MnFe₂CoNi₈ in No. 25, biaxially strained by +0.8% in the (010) plane
functional: GGA-PBE
mean atomic volume: 11.3 Å³ per atom

P₂Se₅ in No. 43, biaxially strained by -1.2% in the (100) plane
functional: GGA-PBEsol
reciprocal of the direction-averaged inverse hole effective mass: 0.776 mₑ
strain energy per atom: 0.922 meV per atom
average of the two in-plane principal stresses (tension taken as positive): -0.261 GPa

Pb₂SnZrO₆ in No. 123
functional: rSCAN
remark: doubtful: it includes the strain energy of another functional's geometry
ΔHf: -2.17 eV/atom

Sc3AlN4 in Pmmm, +1.5% biaxial strain in the (100) plane
functional: HSE03
calculated band gap: 1.16 eV

VNbO₄ in No. 119, biaxially strained by +0.5% in the (001) plane
functional: GGA-PBEsol
magnetic moment per atom: 0.30 Bohr magnetons per atom

Mg₂SnGeO₆ in No. 8, biaxially strained by -1% in the (100) plane
functional: GGA-PBEsol
mean atomic volume: 11.7 Å³ per atom

HfMoV₂S₈ in No. 10
functional: MACE-MPA-0 (machine-learned potential)
modulus of rigidity (Hill average): 48.06 GPa
polycrystalline Young's modulus (Hill): 117.3 GPa
Hill-averaged Poisson ratio: 0.220
longitudinal wave speed cL in a polycrystal: 5.236 km/s
aggregate shear-wave velocity VS: 3.136 km/s
elastic Debye temperature θD: 394.8 K

SnGeSi₂O₈ in No. 1, biaxially strained by -1.2% in the (001) plane
functional: PET-OMAD-S (machine-learned potential)
strain energy per atom: 0.435 meV per atom
average of the two in-plane principal stresses (tension taken as positive): -0.389 GPa

Rh₃Si₂ in No. 164, biaxially strained by +1.5% in the (101̄0) plane
functional: MACE-MPA-0 (machine-learned potential)
strain energy per atom: 5.679 meV per atom
average of the two in-plane principal stresses (tension taken as positive): 4.186 GPa

InBAs2 in P3m1
functional: PBE+D3
mean atomic volume: 20.9 Å³ per atom

GeBi₂Te₄ in No. 160
functional: optB88-vdW
mean atomic volume: 34.7 Å³ per atom
experimental value: GeBi2Te4 (R-3m): volume 29.61 Å³/atom (diffraction)

Na₂BiSbO₆ in No. 146, +1% (0001) biaxial strain, out-of-plane dimension fixed
functional: GGA-PBE
conduction-band effective mass: 0.42 mₑ

MgFBr in No. 194
functional: optB88-vdW
conduction-band effective mass: 0.38 mₑ

EuGeN₂ in No. 156, uniaxial [11̄00] strain of +2.4%
functional: r2SCAN meta-GGA
magnetic moment per atom: 1.67 Bohr magnetons per atom

NaLiS₂ in No. 194, uniaxial [11̄00] strain of +1.6%, laterally clamped
functional: RPBE
remark: doubtful: the differences between the cells may be largely numerical noise or rounding
reciprocal of the direction-averaged inverse hole effective mass: 0.810 mₑ

wurtzite MgO in No. 186, biaxially strained by -2% in the (101̄0) plane
functional: GGA-PBE
cell parameter along the c axis: 5.011 Å
mass per unit volume: 2.815 g/cm3
average distance from each atom to its closest neighbor: 1.977 Å
min. O–1NN distance: 1.977 Å
largest O–ligand distance in the first coordination shell: 1.996 Å
lattice strain Δd/d0 of the (101̄0) planes: 1.952 %
experimental value: unstrained MgO (periclase, Fm-3m): density 3.58 g/cm³ (298 K)

CdZn₂S₂Se in No. 119, uniaxial [100] strain of -1%
functional: GGA-PBEsol
frequency of the lowest Γ-point optical mode (negative values denote imaginary frequencies): 58.82 cm^-1

In₂GaAlSb₄ in No. 25
functional: r²SCAN+D3(BJ)
frequency of the lowest Γ-point optical mode (negative values denote imaginary frequencies): 41.98 cm^-1

ZrCo₂ in No. 227, biaxially strained by +0.5% in the (001) plane
functional: PET-OMat-S (machine-learned potential)
mean atomic volume: 13.8 Å³ per atom
experimental value: unstrained ZrCo2 (Fd-3m): volume 13.89 Å³/atom (diffraction)

AgLi₅AlSn in No. 160
functional: GGA-PBEsol
mass per unit volume: 3.568 g/cm3
average distance from each atom to its closest neighbor: 2.734 Å
lattice parameter a: 4.562 Å
d_avg (Li site to first-shell neighbours): 2.932 Å

TaMoC2 in R-3m
functional: DFT-LDA
mean atomic volume: 10.3 Å³ per atom

LiInTe₂ in No. 115
functional: WC
conduction-band effective mass: 0.12 mₑ

MgZnP₂C₂ in No. 25
functional: GGA-PBEsol
calculated band gap: 0.00 eV

Ti₃HfCN₃ in No. 160
functional: PET-OMAD-S (machine-learned potential)
elastic stiffness constant C44: 193.3 GPa
Hill-averaged Poisson ratio: 0.228
longitudinal wave speed cL in a polycrystal: 7.763 km/s
aggregate shear-wave velocity VS: 4.607 km/s
elastic Debye temperature θD: 704.9 K